Computed values

| Compound | Symmetry | System | measured | Method | Remark | Result |
|---|---|---|---|---|---|---|
| monoclinic La$_{4}$SbAs$_{2}$Te | No. 10 | $\mathrm{Se_{Te}}$ center, site fraction 1/4 | - | DFT (r2SCAN) | - | substitution energy -0.69 eV |
| hexagonal Ti$_{4}$BiN$_{2}$S | No. 187 | $\mathrm{Zr_{Ti}}$ center (site 1 of 2), site fraction 1/16 | - | r²SCAN-L | - | density of states N(E) averaged over approximately E$_{F}$ ± 0.4 eV 0.529 states/eV per atom |
| (11-20)-oriented trigonal Pb$_{2}$CdSTe$_{2}$ surface | No. 164 | film 10.8 angstroms in thickness | - | r²SCAN+SOC | - | valence band maximum below the vacuum level 4.90 eV |
| monoclinic Ir$_{2}$Al$_{8}$Ge | No. 12 | $\mathrm{Sn_{Al}}$ center (15-fold site), 12.5% Sn doping | - | WC | - | density of states N(E) averaged over approximately E$_{F}$ ± 0.4 eV 0.217 states/eV per atom |
| tetradymite-type Bi$_{2}$Se$_{2}$Te | - | $\mathrm{C_{Se}}$ center, site fraction 1/14 | undoped Bi2Se2Te (alloy, R-3m): band gap = 0.25 eV (ARPES at 10-80 K) | r²SCAN+D3(BJ) | doubtful: the moment doesn't fit the electron count, so bands are partly filled on this k-mesh | computed largest gap near E$_{F}$ 0.603 eV; computed ε(lowest unoccupied) − ε(highest occupied) 0.000 eV |
| orthorhombic Li$_{2}$O (dilithium oxide) | No. 62 | - | Li2O (Fm-3m): band gap = 8.0 eV | HSE12s | - | computed bandgap 7.87 eV |
| TiTaWAl | P4mm | - | - | PET-OMAD-S (machine-learned potential) | - | formation enthalpy -0.23 eV atom⁻¹ |
| trigonal SnSi$_{5}$C$_{2}$Ge$_{4}$ | No. 156 | - | - | r²SCAN-L | - | density of states N(E) averaged over approximately E$_{F}$ ± 0.4 eV 0.071 states/eV per atom |
| monoclinic Cd$_{2}$HgSe$_{2}$Te | No. 8 | - | - | DFT (r2SCAN) | - | orientationally averaged effective hole mass (harmonic average) 0.117 m_e |
| Ag5Al2 | I4/mmm | (110) surface, 6.5 Å film | - | HSEsol | doubtful: it includes the strain energy of another functional's geometry | surface energy γ 1.08 J/m² |
| tetragonal Cs$_{2}$Rb$_{2}$OBr$_{2}$ | No. 139 | - | - | TPSS | doubtful: it includes the strain energy of another functional's geometry | formation enthalpy -1.52 eV atom⁻¹ |
| (100)-oriented tetragonal FeRhNi$_{2}$ surface | No. 139 | film 5.3 angstroms in thickness | - | DFT (r2SCAN) | - | surface energy γ 2.55 J/m² |
| hexagonal W$_{3}$MoS$_{6}$Te$_{2}$ | No. 187 | neutral $\mathrm{Vac_{Te}}$ center, simulation box of 36 atoms | - | hybrid DFT (HSE06) | doubtful | computed ε(lowest unoccupied) − ε(highest occupied) 0.154 eV |
| CdZn2O3 | Pm | N substituting for O (site 4 of 6), 4.17% N | - | DFT (r2SCAN) | - | total spin moment per cell 1 μB; maximum local spin moment 0.592 μB |
| tetragonal ScTiCu$_{4}$In$_{2}$ | No. 123 | - | - | DFT (r2SCAN) | - | density of states N(E) averaged over approximately E$_{F}$ ± 0.4 eV 0.329 states/eV per atom |
| Chevrel-phase YMo$_{6}$Se$_{8}$ | - | $\mathrm{P_{Se}}$ center (next to 3 Mo and 1 Y), site fraction 1/16 | - | GFN1-xTB (tight binding) | - | density of states N(E) averaged over approximately E$_{F}$ ± 0.4 eV 0.841 states/eV per atom |
| Sc$_{2}$Zr$_{2}$N$_{3}$ | - | (001) surface slab, roughly 11 angstroms thick, using the ordered phase's crystallographic axes, outermost zirconium atoms replaced by titanium | - | hybrid DFT (HSE06) | - | density of states N(E) averaged over approximately E$_{F}$ ± 0.2 eV 0.285 states/eV per atom; electron spin polarization in an energy window around E$_{F}$ 24.06 %; maximum local spin moment 0.646 μB |
| AlB3N4 | P-43m | neutral N vacancy, 64-atom cell | - | DFT (r2SCAN) | - | average outward relaxation of the first-neighbor shell around the defect 0.021 Å; largest host-atom relaxation distance 0.437 Å |
| Ba2SrZn | P4mm | (110) surface, 11.4 Å film | - | DFT (r2SCAN) | - | surface energy γ 0.38 J/m² |
| (11-20)-oriented epsilon′-iron(I) hydride surface | - | film 6.5 angstroms in thickness | - | DFT-PBEsol | - | net spin moment 1.08 μ_B/atom |
| FePd2Cu | P4/mmm | neutral O interstitial, 32-atom cell | - | hybrid DFT (HSE06) | - | density of states N(E) averaged over approximately E$_{F}$ ± 0.4 eV 0.332 states/eV per atom; electron spin polarization in an energy window around E$_{F}$ -39.69 %; total spin moment per cell 31.06 μB; maximum local spin moment 3.516 μB |
| Ta2NbMo3 | P4/mmm | neutral Mo-on-Nb antisite, 24-atom cell | - | DFT-PBEsol | - | density of states N(E) averaged over approximately E$_{F}$ ± 0.4 eV 0.660 states/eV per atom |
| monoclinic WAlO$_{4}$ | No. 12 | $\mathrm{Pb_{W}}$ center, site fraction 1/8 | - | HSEsol | - | computed largest gap near E$_{F}$ 2.192 eV; computed ε(lowest unoccupied) − ε(highest occupied) 2.192 eV |
| rhombohedral NaGdSe$_{2}$ | No. 166 | - | - | DFT-PBEsol | - | formation enthalpy -1.71 eV atom⁻¹ |